| formula | space group | system | method | volume [Å³/atom] | lab value |
|---|---|---|---|---|---|
| ScGa2AlO6 | Cm | - | DFT-PBEsol | 11 | - |
| In2AlSb3 | P3m1 | - | SevenNet-l3i5+D3(BJ) (machine-learned potential) | 33 | - |
| KNbO3 | Pm-3m | +2% biaxial strain in the (001) plane | DFT-PBEsol | 13 | unstrained KNbO3 (P4mm): volume 12.98 Å³/atom (diffraction) |
| Co2RuPtSi8 | Pmm2 | - | DFT-r2SCAN | 14 | - |
| Cs2NaLaCl6 | P4/mmm | - | DFT-PBEsol | 33 | - |
| ordered Hf0.25Ti0.75Si0.5Ge0.5 | Pm | -2.25% biaxial strain in the (001) plane | PET-OMAD-S (machine-learned potential) | 15 | - |
| TaNbMo2C2 | P3m1 | P3m1 order with 40% unlike pairs | DFT (LDA) | 13 | - |
| LaYCuS4 | I4mm | at 15 GPa | MACE-MPA-0 (machine-learned potential) | 18 | - |